DFT results

1. 4H-SnS2: LDA calculated direct band gap 1.224 eV [observed: SnS2 (CdI2 type (C6), P-3m1): smallest direct gap 2.88 eV (direct transition, optical absorption)]
2. B2SbAs (P-4m2): HSE06 calculated direct band gap 1.505 eV
3. 4H-SiC, started as P63mc (form 1): PBE+D3(BJ) calculated direct band gap 3.364 eV [observed: SiC (3C, F-43m): smallest direct gap 6.0 eV (298 K)]
4. ordered Cd0.75Zn0.25Se (#8): LDA calculated VBM–CBM gap 0.51 eV
5. SiPdGe (#129): r²SCAN ρ 7.017 g/cm^3, mean nearest-neighbour distance 2.544 Å, lattice parameter a 3.666 Å, unit cell dimension c 7.293 Å, average of the 12 shortest interatomic distances from the Si site 2.846 Å
6. B2 NiAl, -2% biaxial strain in the (110) plane: PET-MAD-S 1.6 (machine-learned potential) E_strain 10.20 meV atom⁻¹, ⟨σ_∥⟩ (tension positive) -7.285 GPa
7. Pb2Se2VO8Cl (#4), +1.5% shear strain between [010] and [100]: PBEsol m_h* (harmonic average over directions) 4.036 m₀, E_strain 0.337 meV atom⁻¹, σ_shear 0.460 GPa
8. Sn3Se5Te, 2D sheet, on the lattice of Mo3Se5Te: r²SCAN mean nearest-neighbour distance 2.615 Å, out-of-plane distance between the outermost atoms 7.310 Å, average of the 6 shortest interatomic distances from the Sn site 2.942 Å
9. AgCu (#156): r²SCAN (remark: doubtful: it includes the strain energy of another functional's geometry) ΔE_f 0.12 eV/atom
10. PbGe2Te3 (#164), -0.5% biaxial strain in the (0001) plane: mBJ calculated VBM–CBM gap 0.59 eV
11. KLaHfPbO6 (#216): PBE calculated direct band gap 2.746 eV
12. HfGeZrTiO8 (#82), +2.4% biaxial strain in the (001) plane: r²SCAN calculated direct band gap 3.597 eV
13. PbSi7C4Ge4 (#156): rev-vdW-DF2 density of states N(E) averaged over approximately E_F ± 0.4 eV 0.256 states/eV per atom
14. NbOCl3 (#113), +1.2% uniaxial strain along [100]: rev-vdW-DF2 cell volume per atom 23.0 Å³/atom [observed: unstrained NbOCl3 (P-421m): volume 23.43 Å³/atom (diffraction)]
15. cubic AgTaO3, -3% biaxial strain in the (001) plane, other dimensions held: CHGNet 0.3.0 (machine-learned potential) (remark: without LO-TO splitting) maximum zone-center phonon frequency (no LO-TO splitting) 671 cm^-1
16. In5PBiSb3 (R3m): PET-MAD-S 1.6 (machine-learned potential) cell volume per atom 33.6 Å³/atom
17. Ni4AgCuSn2 (R-3m), +2.4% uniaxial strain along [1-100], other dimensions held: LDA density of states N(E) averaged over approximately E_F ± 0.2 eV 0.581 states/eV per atom
18. Fe3Ni4Pt (#139): r²SCAN density of states N(E) averaged over approximately E_F ± 0.2 eV 0.559 states/eV per atom, spin polarization P close to the Fermi level -47.70 %, maximum local spin moment 3.177 Bohr magnetons
19. Al2GeO4F2 (#62): r2SCAN+rVV10 (remark: doubtful: it includes the strain energy of another functional's geometry) ΔE_f -3.09 eV/atom
20. A15 Zr3Au (Pm-3n): PBEsol lattice parameter a 5.450 Å, ρ 9.655 g/cm^3, mean nearest-neighbour distance 2.805 Å [observed: a = 5.482 Å (A15)]
21. Mn2CoSb (#216): PBEsol ΔE_f 0.06 eV/atom
22. Al2NP (#166), -0.75% uniaxial strain along [1-100]: PBEsol cell volume per atom 11.8 Å³/atom
23. TiVSiGe (Pm), -0.8% biaxial strain in the (010) plane: LDA density of states N(E) averaged over approximately E_F ± 0.2 eV 0.703 states/eV per atom, mean Fermi speed 3.233 10⁵ m/s
24. GaAl2P3 (#9), +1.2% biaxial strain in the (010) plane: LDA (remark: doubtful) effective mass of electrons 0.35 m₀
25. InB3As4 (#215): r2SCAN+D4 lowest zone-center optical phonon frequency (negative if imaginary) 81.10 cm^-1
26. Pb2NbWO6 (#123), at 8 GPa: r²SCAN cell volume per atom 12.7 Å³/atom
27. ordered Ge0.25Si0.75 (#160), +1.5% biaxial strain in the (0001) plane: Tersoff (force field) (remark: without LO-TO splitting) maximum zone-center phonon frequency (no LO-TO splitting) 503 cm^-1 [observed: Ge0.25Si0.75 (diamond-type random alloy, Fd-3m): highest zone-centre phonon 502 cm⁻¹ (film, 300 K, Raman scattering)]
28. SbFeO2F2 (#15): r²SCAN (remark: doubtful) m_h* (harmonic average over directions) 1.301 m₀
29. YSc2N3 (P-3m1): HSE06 calculated VBM–CBM gap 0.89 eV
30. W3MoS6Se2 (#44), +2% biaxial strain in the (010) plane: PBE+D3(BJ) maximum first-shell bond length around sulfur 2.428 Å, lattice strain perpendicular to the (010) planes -0.664 %
31. P (#64): PBE+D3 cell volume per atom 19.5 Å³/atom [observed: volume 19.03 Å³/atom (293 K, diffraction)]
32. PF5 (#87): r2SCAN+D3(BJ) (remark: without LO-TO splitting) maximum zone-center phonon frequency (no LO-TO splitting) 962 cm^-1